Calculated properties

## alpha-Al2O3 (R-3c)
r²SCAN0 results
elastic stiffness c33: 535 GPa
elastic stiffness c44: 161 GPa
elastic stiffness c66: 179 GPa
observed: C33 498.1 GPa (single crystal, 300 K), C44 147.4 GPa (sapphire, single crystal, 298 K, resonance), C66 167.2 GPa (trigonal (rhombohedral), single crystal)

## defect chalcopyrite HgGa2S4
DFT (PBEsol) results
ΔE_f: -0.57 eV/atom

## B1 CaO, on the r2SCAN structure
TASK results
calculated minimum vertical gap between the valence and conduction bands: 5.62 eV
observed: smallest direct gap 6.88 eV (NaCl structure, 2 K, at X)

## Pr2Te4O11 (C2/c)
optB88-vdW results
mean atomic volume: 15.7 Å³ per atom
observed: volume 15.30 Å³/atom (diffraction)

## Na6Si3OS8 (P21/c)
DFT (r2SCAN) results
ΔE_f: -1.38 eV/atom

## Li2Pt3B (P4332)
r²SCANh results
mean atomic volume: 12.9 Å³ per atom
observed: volume 12.84 Å³/atom (diffraction)

## TlGaTe2 (I4/mcm)
RPBE results
unit-cell parameter a: 8.923 Å
lattice constant c: 7.062 Å
observed: a = 8.429 Å

## Cs2MgSn3Se8 (P212121)
r²SCAN, corrected for spin-orbit coupling results
ΔE_f: -0.89 eV/atom

## tetragonal TlS (I4/mcm)
r²SCAN0 results
ΔE_f: -0.36 eV/atom
observed: formation enthalpy -52.72 kJ/mol (298 K)

## rock salt LiBr, on the r2SCAN structure
hybrid DFT (HSE06) results
calculated band gap E_g: 6.21 eV
observed: band gap 7.6 eV (NaCl structure)

## tetragonal AgInS2
BLYP results
ΔE_f: -0.49 eV/atom

## rock-salt NbC (Fm-3m)
DFT (LDA) results
elastic stiffness c33: 749 GPa
elastic stiffness c44: 181 GPa
elastic stiffness c66: 181 GPa
observed: C44 150 GPa (rock salt, single crystal)

## Tl3AsS4 fangite
BLYP results
remark: it relaxed far from the starting structure
unit-cell parameter a: 10.165 Å
lattice parameter b: 11.786 Å
lattice constant c: 9.610 Å
observed: a = 8.894, b = 10.855, c = 9.079 Å (diffraction, on the paper's own axes)

## Tl6SeI4 (P4/mnc), on the r2SCAN+rVV10 structure
an optimally tuned hybrid with spin-orbit coupling results
calculated minimum vertical gap between the valence and conduction bands: 1.91 eV
observed: band gap 1.86 eV

## wurtzite-derived ZnSiN2
OFR2 results
mean atomic volume: 10.3 Å³ per atom

## D03 Fe3Al
DFT (PBEsol) results
unit-cell parameter a: 5.661 Å
observed: a = 5.79 Å (295 K, room-temperature experimental value quoted from earlier work)